Computed values

With PET-OMat-S (machine-learned potential), we obtain for orthorhombic HfPdCo<sub>5</sub>Ge<sub>4</sub> (Amm2) a shear modulus (VRH average) of 67.28 GPa, a Hill Young's modulus E<sub>H</sub> of 178.0 GPa, a max. Γ phonon freq. (computed cell) of 323.7 1/cm, a Co<sub>6</sub>HfGe<sub>4</sub>–Pd<sub>6</sub>HfGe<sub>4</sub> mixing energy (P-6m2 endmembers as reference) of 22.35 meV per atom, a Hill-averaged Poisson ratio of 0.323 and a longitudinal sound speed in the polycrystalline material of 5.151 km s⁻¹.
Calculations on YSc6InSiN7 (P1) (far pair) with DFT (r2SCAN) (remark: doubtful: the reference from which the result counts may be unsound) yield an E(pair) − E(isolated defects) of -2.031 eV.
Calculations on Sc3Co2RhPt6 (C2/m) with DFT (r2SCAN) yield a magnetic moment of 0.36 μB/atom.
Calculations on a (110)-oriented surface of tetragonal PbZrO<sub>4</sub> (I4<sub>1</sub>/a) (film thickness 5.5 Å) with DFT (PBEsol) yield a computed band-gap energy of 0.43 eV.
Calculations on a (110)-oriented surface of cubic AlCuIrZr (F-43m) (film thickness 8.9 Å) with DFT (r2SCAN) yield a mean distance to the closest neighbouring atom of 2.605 Å, a height difference between the highest and lowest nuclei in the film of 7.039 Å and a minimum interatomic distance of 2.565 Å.
With hybrid DFT (HSE06), we obtain for a (100)-oriented surface of tetragonal PtCo<sub>2</sub>Rh (I-4m2) (film thickness 5.5 Å) a computed band-gap energy of 0.00 eV.
With DFT (r2SCAN), we obtain for triclinic GaAlMgS<sub>2</sub>Se<sub>2</sub> (P1) a CBM effective mass of 0.28 m0.
Calculations on LiO (C2/m) with DFT (r2SCAN) yield a mean atomic volume of 8.7 Å³ per atom. In experiments on LiO (P63/mmc), the volume is 8.47 Å³/atom (diffraction).
Calculations on hexagonal MoHfSi (P-62m) with HSEsol yield a computed band-gap energy of 0.00 eV.
With r²SCAN+rVV10, we obtain for Te substituting for Cl (site 1 of 2) in Rb4Cl3Br (I4/mmm) (1 in 15) a total spin moment m<sub>s</sub> of the cell of 1 μ_B and a highest spin magnetic moment among all atomic sites of 0.731 μ_B.
Calculations on substitutional Mg on the Ge site in chalcopyrite CdGeAs<sub>2</sub> (dopant: Mg, 10%) with hybrid DFT (HSE06) (remark: doubtful) yield a total spin moment m<sub>s</sub> of the cell of 2 μ_B.
Calculations on an ultrathin sheet of rhombohedral Sb<sub>2</sub>S<sub>2</sub>Te (R3m) (3 layers thick) with DFT (r2SCAN) (remark: doubtful) yield an electron work function of 4.00 eV.
With DFT (PBEsol), we obtain for substitutional Bi on the P site (site 4 of 8) in monoclinic Nb<sub>5</sub>Ta<sub>3</sub>P<sub>8</sub> (Cm) (sublattice concentration 1/16) an electronic DOS in a window of about ±0.4 eV centered on the Fermi energy of 0.240 states/eV per atom.
With DFT (r2SCAN), we obtain for orthorhombic WZnSe<sub>4</sub> (Pnc2) a ΔE<sub>f</sub> of -0.25 eV atom⁻¹.
Calculations on a (001)-oriented surface of orthorhombic Ru<sub>6</sub>WTi<sub>5</sub> (Immm) (film thickness 12.9 Å) with DFT (r2SCAN) yield an electron work function of 4.57 eV.
With DFT (r2SCAN), we obtain for a neutral vacant Ni site (12-fold site) in hexagonal Ni<sub>6</sub>HfSi<sub>4</sub> (P-6m2) (33 atoms/cell) (remark: doubtful: the average over energy may be far from the value at the Fermi level itself, and can even change the other way) an electronic DOS in a window of about ±0.4 eV centered on the Fermi energy of 0.451 states/eV per atom.
Calculations on a neutral Se-on-Pb antisite in hexagonal PbMgSSe (P-6m2) (32 atoms/cell) with evGW0@r²SCAN yield a computed largest E<sub>g</sub> near the Fermi energy of 1.321 eV and a computed gap between the highest occupied and lowest unoccupied levels of 1.321 eV.
Calculations on substitutional Ni on the Fe site in orthorhombic FeB<sub>4</sub> (Pnnm) (sublattice concentration 1/8) with MS-B86bl (remark: doubtful: it includes the strain energy of another functional's geometry) yield a substitution energy E<sub>sub</sub> of 1.34 eV.
With hybrid DFT (HSE06), we obtain for a (010)-oriented surface of monoclinic AgGe<sub>2</sub>As<sub>3</sub> (Cc) (film thickness 12.2 Å) a CBM depth below vacuum of 4.51 eV.
Calculations on La2AlSi (Amm2) with hybrid DFT (HSE06) yield a computed band-gap energy of 0.00 eV.
With r²SCAN+D3(BJ), we obtain for the (001) surface of SrGa2Al (Pnma) (11.4 Å film) an electron work function of 3.49 eV.
Calculations on Hf substituting for Al (site 2 of 2) in CaAl2O4 (P21/m) (1 in 8) with DD-PBE0 yield a computed largest E<sub>g</sub> near the Fermi energy of 5.633 eV, a computed gap between the highest occupied and lowest unoccupied levels of 2.033 eV, a total spin moment m<sub>s</sub> of the cell of 1 μ_B and a highest spin magnetic moment among all atomic sites of 0.112 μ_B.
Calculations on substitutional Ag on the Zn site in tetragonal Al<sub>2</sub>ZnGeN<sub>4</sub> (I-42m) (sublattice concentration 1/5) with hybrid DFT (HSE06) yield a substitution energy E<sub>sub</sub> of 4.14 eV.
With DFT (r2SCAN), we obtain for a neutral C-on-N antisite (site 1 of 2) in trigonal Zr<sub>8</sub>Ge<sub>2</sub>C<sub>3</sub>N<sub>3</sub> (P-3m1) (48-atom cell, μ<sub>i</sub> = μ<sub>i</sub>(pure element)) a formation energy E<sub>f</sub> of 1.37 eV.